First-principles data

Q: What does PBEsol give for rhombohedral MgZnTe<sub>2</sub> (R3m, no. 160)?
A: The computed min. direct gap is 1.298 eV.

Q: What does PBEsol give for a two-dimensional structure of InS (on the lattice of InSe)?
A: The computed min. direct gap is 1.097 eV.

Task: estimate the GW (G0W0 from PBE) result for wurtzite InP.
Answer: computed min. direct gap 0.953 eV
When InP (P63mc) is measured, the band gap is 1.42 eV (nanostructure, 300 K, photoluminescence).

Q: What does PBE0@PBE give for tetragonal LuAlN<sub>2</sub> (P4/mmm, no. 123)?
A: The computed min. direct gap is 2.563 eV.

Task: estimate the PBE+D3(BJ) result for trigonal TiPBr (P3m1, no. 156) (-1.5% biaxial strain in the (0001) plane, other dimensions held).
Answer: computed min. direct gap 1.144 eV

Task: estimate the HSE06 result for tetragonal MgTiO<sub>3</sub> (I4/mcm, no. 140).
Answer: computed min. direct gap 3.762 eV
Measurements on MgTiO3 (R-3) find a band gap of 3.7 eV (298 K).

Q: What does PBE give for cubic ZrO<sub>2</sub> (Fm-3m, no. 225)?
A: The computed min. direct gap is 3.977 eV.
Experimentally, ZrO2 (monoclinic, P21/c) has a smallest direct gap of 5.3 eV (electron energy loss spectroscopy).

Task: estimate the HSE06 result for orthorhombic Ca<sub>3</sub>PAs (Pmm2, no. 25).
Answer: computed min. direct gap 2.167 eV

Q: What does HSE06@PBE give for hexagonal K<sub>5</sub>AgS<sub>3</sub> (P-62m, no. 189) (+3% biaxial strain in the (0001) plane)?
A: The computed min. direct gap is 2.076 eV.

Task: estimate the PBE result for hexagonal Y<sub>2</sub>O<sub>3</sub> (P6/mmm, no. 191).
Answer: computed min. direct gap 2.115 eV
As measured, Y2O3 (Ia-3) has a band gap of 5.6 eV (approximate).

Task: estimate the HSE06 result for orthorhombic BaPbPI (Pmm2, no. 25).
Answer: computed min. direct gap 1.465 eV

Task: estimate the GW (G0W0 from PBE) result for hexagonal CsLiO (P6<sub>3</sub>/mmc, no. 194).
Answer: computed min. direct gap 3.368 eV

Task: estimate the PW91 result for tetragonal AgAlTe<sub>2</sub> (I-42d, no. 122).
Answer: computed min. direct gap 1.151 eV
Experimentally, it has a band gap of 2.27 eV (300 K, room-temperature measurement quoted from Tell et al.).

Q: What does AM05 give for monoclinic MgZn<sub>4</sub>O<sub>5</sub> (Cm, no. 8) (+2% biaxial strain in the (100) plane)?
A: The computed min. direct gap is 1.119 eV.
In the lab, Zn0.8Mg0.2O (alloy, Fm-3m) shows a smallest direct gap of 4.73 eV (film, abstract says band gap).

Task: estimate the WC result for orthorhombic tridymite (SiO<sub>2</sub>) (C222<sub>1</sub>, no. 20) (+1.5% uniaxial strain along [100]).
Answer: computed min. direct gap 5.841 eV
When unstrained SiO2 (P42/mnm) is measured, the optical gap is 8.75 eV (single crystal, 290 K, optical absorption threshold).

Task: estimate the SCAN result for YSc2N3 (P4/mmm) (-1.5% biaxial strain in the (100) plane).
Answer: computed min. direct gap 0.215 eV

Task: estimate the PBEsol0 result for Hf₂SrBaO₆ (I4̄2m, No. 121) (-2% isotropic strain within the (110) plane).
Answer: computed min. direct gap 6.058 eV

Q: What does r2SCAN+rVV10 give for ZrOS (P-4m2)?
A: The computed min. direct gap is 1.760 eV.

Task: estimate the PBE result for orthorhombic TiGeO<sub>4</sub> (Cmmm, no. 65).
Answer: computed min. direct gap 1.196 eV

Q: What does LDA give for rhombohedral In<sub>3</sub>AlO<sub>6</sub> (R3, no. 146)?
A: The computed min. direct gap is 1.595 eV.

Task: estimate the HSEsol result for hexagonal SnO<sub>2</sub> (P6<sub>2</sub>22, no. 180) (at 6 GPa).
Answer: computed min. direct gap 3.475 eV
Experimentally, SnO2 (tetragonal, P42/mnm) at ambient pressure has a band gap of 3.54 eV (300 K).

Q: What does HSE06@PBE give for triclinic CsTlAs<sub>2</sub>F<sub>12</sub> (P-1, no. 2) (-3.6% biaxial strain in the (001) plane)?
A: The computed min. direct gap is 6.342 eV.

Task: estimate the LDA result for tetragonal HfZrTi<sub>2</sub>O<sub>8</sub> (P422, no. 89) (-4.5% uniaxial strain along [110], other dimensions held).
Answer: computed min. direct gap 2.891 eV

Task: estimate the PBE result for Ga7AlP8 (P3m1) (-1% biaxial strain in the (0001) plane).
Answer: computed min. direct gap 1.686 eV

Q: What does HSE06@PBE give for tetragonal ReNCl<sub>4</sub> (I4, no. 79) (+2.4% uniaxial strain along [001], other dimensions held)?
A: The computed min. direct gap is 2.318 eV.

Q: What does PBE0 give for antifluorite Rb<sub>2</sub>O (Fm-3m, no. 225)?
A: The computed min. direct gap is 4.393 eV.

Q: What does LDA give for cubic Cs3Sb (Fm-3m)?
A: The computed min. direct gap is 1.038 eV.
Experimentally, Cs3Sb (alloy, Fd-3m) has a band gap of 1.6 eV (300 K).

Q: What does r2SCAN+rVV10 give for Pb4SnS5 (I4/mmm)?
A: The computed min. direct gap is 0.173 eV.

Q: What does GLLB-SC give for sphalerite (ZnS)?
A: The computed min. direct gap is 3.754 eV.
In experiments on it, the band gap is 3.8 eV (zincblende, direct).

Q: What does HSE06@PBE give for beta-NaGaO<sub>2</sub>?
A: The computed min. direct gap is 4.636 eV.

Q: What does r²SCAN give for InGa3Al2N6 (P-4m2) (+3% biaxial strain in the (001) plane, other dimensions held)?
A: The computed min. direct gap is 1.495 eV.

Task: estimate the rSCAN result for sinoite (Si<sub>2</sub>N<sub>2</sub>O).
Answer: computed min. direct gap 5.451 eV